Calculated properties

the reaction C2H4* → CH2CH* + H* on Sc/Si-terminated ScSi(010) (axes c < a < b) by harmonic transition-state theory on rev-vdW-DF2 (remark: this method missed its lab check on barriers) -> log10 of the forward rate constant in s⁻¹ (200 °C) 4.8, log10 of the forward rate constant in s⁻¹ (300 °C) 6.3, log10 of the forward rate constant in s⁻¹ (400 °C) 7.3, log10 of the backward rate constant in s⁻¹ (300 °C, per site at unit coverages) 6.2, log10 of the reaction probability per collision from the gas (300 °C) -1.8
the aqueous oxidation of the Ge-H bond of GeH(SiH3)F-H (a cluster model of SiGe) by H2O2, 3 further explicit waters, etchant at 1 mol/L, an alternative to the lowest path found, one-step oxidation by DLPNO-CCSD(T)/CBS//B3LYP-D4 plus ωB97M-V/SMD solvation (remark: this method missed its lab check; ωB97M-V's barriers for Ge and SiGe are far above those from measured etch rates) -> Gibbs energy barrier at 25 °C (largest rise from the reactants or any minimum reached first) 146.5 kJ/mol
gas-phase protolysis Ni(CH2CHCH2)Cp + HCOOH → Ni(HCOO)Cp + CH3CHCH2 by PBE0-D3(BJ)//ωB97X-D3(BJ) (remark: the same calculation in ωB97M-V missed its lab check on transition metals' reaction enthalpies) -> reaction enthalpy at 298 K -46.4 kJ/mol
CaAg (Cmcm) by RPBE -> lattice constant a 4.156 Å, lattice constant b 11.6122 Å, lattice constant c 4.7685 Å; vs experimental value: a = 4.052, b = 11.447, c = 4.644 Å (single crystal, single-crystal X-ray diffraction, on the paper's own axes)